HSE06 hybrid DFT run on aluminum oxide (Al2O3) (space group R-3), +2% uniaxial strain along [0001] finished: calculated band gap E_g = 7.61 eV [experiment: unstrained Al2O3 (sapphire, R-3c): band gap = 9.0 eV (300 K)]
HSE06 hybrid DFT run on tin dioxide (SnO2) (space group P3121) finished: calculated band gap E_g = 3.43 eV [experiment: SnO2 (P42/mnm): band gap = 3.54 eV]
WC+SOC run on B2 rhodium aluminide finished: calculated band gap E_g = 0.00 eV
PBE0@PBE run on GeSi2C3 (space group I-4m2) finished: calculated band gap E_g = 2.92 eV
DFT (PBEsol) run on Zn2Ba (space group Imma) finished: calculated band gap E_g = 0.00 eV
revPBE run on ordered Mg0.75Zn0.25O (space group Cmmm) finished: calculated band gap E_g = 3.26 eV
DFT (PBEsol) run on ordered In0.75Ga0.25P (space group P-43m), -3% biaxial strain in the (001) plane finished: calculated band gap E_g = 0.82 eV [experiment: In0.75Ga0.25P (P63mc): band gap = 1.6 eV (nanostructure, 10 K, photoluminescence assigned to band-to-band emission)]
HSE06@PBE run on ordered Sn0.25Ge0.75Se0.75Te0.25 (space group Pm) finished: calculated band gap E_g = 0.90 eV
GW (G0W0@PBE) run on ordered Sr0.5Ca0.5F2 (space group R-3m), +1.5% biaxial strain in the (0001) plane finished: calculated band gap E_g = 10.16 eV
DFT (PBE) run on SnAl3IrMn3 (space group P-6m2) finished: calculated band gap E_g = 0.00 eV
DFT (PBE) run on brookite titanium dioxide (space group Pbca), -4.5% biaxial strain in the (001) plane finished: calculated band gap E_g = 2.27 eV [experiment: unstrained TiO2 (brookite, Pbca): band gap = 3.0 eV]
PBE0@PBE run on beta-gallium(III) oxide (space group C2/m) finished: calculated band gap E_g = 4.75 eV [experiment: band gap = 4.71 eV (beta, monoclinic, single crystal, optical transmission)]
HSEsol run on InCuSSe (space group Pmm2), -0.75% uniaxial strain along [100] finished: calculated band gap E_g = 0.85 eV [experiment: unstrained InCuSSe (alloy, I-42d): band gap = 1.2 eV]
vdW-DF-cx run on AlGa2AsSb2 (space group Imm2) (remark: doubtful: the gap is so narrow that the bands may be crossed or inverted) finished: calculated band gap E_g = 0.10 eV
GW (G0W0@PBEsol) run on bismuth telluride (Bi2Te3) (space group R-3m) finished: calculated band gap E_g = 0.47 eV [experiment: band gap = 0.15 eV (rhombohedral tetradymite, spectroscopy)]
PBE+D3(BJ) run on AlB5N6 (space group P-62m), -4.5% uniaxial strain along [1-100] finished: calculated band gap E_g = 3.70 eV